r²SCAN+D3(BJ) predicts that the (110) surface of gamma-copper(I) iodide in #216 (10.6 Å film) has an ionization energy of 4.8 eV. Experimentally, CuI (F-43m) has an ionisation energy of 5.2 eV.
DFT-PBEsol gives the (010) surface of Ni3Pd2PtSi3 in #38 (21.0 Å film) a density of states within about 0.2 eV of the Fermi energy of 0.273 states/eV per atom.
PBE+D3(BJ) gives BiSb5Se3Te6 in #8 a lattice parameter along the a axis of 21.83 Å, a b-axis length of 4.198 Å, a lattice parameter c of 10.92 Å, a ρ of 6.745 g/cm3, a mean nearest-neighbour (NN) spacing of 2.982 Å and a cell angle beta (conventional cell) of 116.4 deg.
PBE+D3 predicts that an ultrathin sheet of 3R-gallium selenide (2 layers) has a computed band gap Eg of 1.5 eV. In the lab, GaSe (R3m) shows a band gap of 3.5 eV (film, doped, 1 layer, 77 K, Scanning tunnelling spectroscopy).